Simulation summary

r2SCAN+D4 predicts that ordered Ga₀.₅Al₀.₅P (space group #160) has a mean atomic volume of 20.2 Å³/atom. PBE gives Mg2ZnO3 (space group Immm) (-2% biaxial strain in the (010) plane) a theoretical E_g of 2.86 eV. LAK gives corundum-type indium oxide (space group #167) (+3.6% biaxial strain in (0001), no Poisson relaxation) a directional harmonic mean hole mass ⟨1/m_h*⟩⁻¹ of 2.794 m_e, an energy difference ΔE with respect to the unstrained lattice of 39.50 meV per atom and a half-trace of the in-plane stress tensor (compression negative) of 13.14 GPa. PET-MAD-S 1.6 (machine-learned potential) predicts that TaGeSi (space group #43) has a formation enthalpy of -0.31 eV atom⁻¹. LDA (VWN) gives monoclinic hafnium oxide (-1.5% biaxial strain in (100), no Poisson relaxation) (remark: doubtful) a directional harmonic mean hole mass ⟨1/m_h*⟩⁻¹ of 2.546 m_e. r²SCAN predicts that Ga₅AlAs₆ (space group #156) has a G_H of 47.41 GPa, a Hill Young's modulus E_H of 117.1 GPa, a c11 of 144.6 GPa, a c12 of 42.98 GPa and a c13 of 32.99 GPa. HSE06 gives ordered InP₀.₅As₀.₅ (space group #115) (-1% axial strain in the [001] direction) a theoretical E_g of 0.70 eV. PET-OMat-S (machine-learned potential) predicts that Mn₃Fe₈Co (space group #155) (-2.25% axial strain in the [11̄00] direction) has an energy difference ΔE with respect to the unstrained lattice of 6.078 meV per atom and an applied uniaxial stress (σ > 0 for tension) of -8.820 GPa. PBE predicts that LuVAg (space group #42) (lattice fixed to that of LuVCd) has a D(E) averaged from about 0.4 eV below to about 0.4 eV above E_F of 0.955 states/eV per atom and a maximum local spin moment of 2.494 μB. GFN1-xTB (tight binding) gives zinc-blende gallium nitride (+1.5% axial strain in the [111] direction) a mean atomic volume of 13.0 Å³/atom. As measured, unstrained GaN (P63mc) has a volume of 11.52 Å³/atom (diffraction). PBEsol predicts that InGaS3 (space group R32) has a m_e* of 0.07 m_e. WC gives NbAl₁₂ (space group #204) a D(E) averaged from about 0.4 eV below to about 0.4 eV above E_F of 0.466 states/eV per atom. PBE predicts that PtCuAl₃ (space group #107) has a formation enthalpy of -0.41 eV atom⁻¹. MACE-MPA-0 (machine-learned potential) gives TiSi (space group Cmmm) (+1% uniaxial strain along [010]) an energy difference ΔE with respect to the unstrained lattice of 0.199 meV per atom and an applied uniaxial stress (σ > 0 for tension) of 0.457 GPa. PBEsol gives Hf₂Ti₂VN₅ (space group #139) ((001)-plane biaxial strain: -1%) a strain perpendicular to the (001) plane of 0.426 %. PBEsol predicts that CuCoAl₂ (space group #123) has a D(E) averaged from about 0.2 eV below to about 0.2 eV above E_F of 0.477 states/eV per atom and an average Fermi velocity of 4.418 10⁵ m/s. LDA predicts that FeCo₃S₈ (space group #148) ((0001)-plane biaxial strain: +1%) has a D(E) averaged from about 0.4 eV below to about 0.4 eV above E_F of 0.545 states/eV per atom, a spin polarization P close to the Fermi level of 32.17 % and a maximum local spin moment of 0.732 μB. PBE+D3 gives orthorhombic magnesium germanium nitride ((100)-plane biaxial strain: +3%) an energy difference ΔE with respect to the unstrained lattice of 17.97 meV per atom and a half-trace of the in-plane stress tensor (compression negative) of 7.665 GPa. PW91 gives HfNb₂N₃ (space group #164) a D(E) averaged from about 0.2 eV below to about 0.2 eV above E_F of 0.442 states/eV per atom. PBE gives Na2ZnSi2O6 (space group Fdd2) a lattice parameter a of 7.215 angstrom, a b lattice parameter of 21.66 angstrom, a length of lattice vector c of 7.550 angstrom, a D_calc of 2.968 g/cc, an average nearest-neighbor distance of 1.780 angstrom and a smallest first-neighbour distance of zinc of 1.960 angstrom. In the lab, Na2ZnSi2O6 (Fdd2) shows a = 7.12, b = 21.503, c = 7.4 Å (diffraction, on the paper's own axes) and a density of 3.1 g/cm³ (zinc chkalovite). PBE+D2 gives a two-dimensional (2D) nanosheet of GST124 a theoretical E_g of 0.39 eV. PBE+U gives Ag₂InCrF₇ (space group #74) a net magnetic moment μ of 0.36 μB/atom. PBE+D3(BJ) predicts that Mo₂Re₂S₇Se (space group #156) has a formation enthalpy of -0.68 eV atom⁻¹. r2SCAN+SOC predicts that nickel selenide (space group #131) (-1.5% axial strain in the [001] direction) has an average Fermi velocity of 2.034 10⁵ m/s. rev-vdW-DF2 gives Ga₃B₃N₄As₂ (space group #156) a D_calc of 4.947 g/cc, an average nearest-neighbor distance of 1.924 angstrom, a lattice parameter a of 2.777 angstrom, a length of lattice vector c of 22.49 angstrom and a mean first-shell distance at the As site of 2.841 angstrom. PBEsol gives a two-dimensional (2D) nanosheet of Bi₂Te₂Se an average nearest-neighbor distance of 2.895 angstrom, a distance between the outermost atomic planes of 6.817 angstrom, a lattice parameter a of 4.291 angstrom, a b lattice parameter of 9.547 angstrom and a mean first-shell distance at the Bi site of 3.032 angstrom. rev-vdW-DF2 gives SnMoSe4 (space group P-6m2) (+2.25% biaxial strain in the (0001) plane, other dimensions held) a D(E) averaged from about 0.2 eV below to about 0.2 eV above E_F of 0.300 states/eV per atom. PBEsol gives hcp Cd (space group P63/mmc) a D(E) averaged from about 0.2 eV below to about 0.2 eV above E_F of 0.284 states/eV per atom and an average Fermi velocity of 11.84 10⁵ m/s. PBE gives ordered Sn₀.₁₂₅Si₀.₈₇₅C (space group #160) ((0001)-plane biaxial strain: +3%) a directional harmonic mean hole mass ⟨1/m_h*⟩⁻¹ of 0.640 m_e, an energy difference ΔE with respect to the unstrained lattice of 30.07 meV per atom and a half-trace of the in-plane stress tensor (compression negative) of 13.60 GPa. r²SCAN predicts that CaPd₂As₂ (space group #139) (-4.5% biaxial strain in (001), no Poisson relaxation) has a min. optical phonon freq. at Γ (imag. as negative) of 78.23 cm-1. PBE gives titanium orthosilicate (space group #65) ((010)-plane biaxial strain: -2.25%) an energy difference ΔE with respect to the unstrained lattice of 22.77 meV per atom and a half-trace of the in-plane stress tensor (compression negative) of -18.22 GPa. MACE-MPA-0 (machine-learned potential) gives Cu2TeSe (space group P-6m2) a mean atomic volume of 23.1 Å³/atom.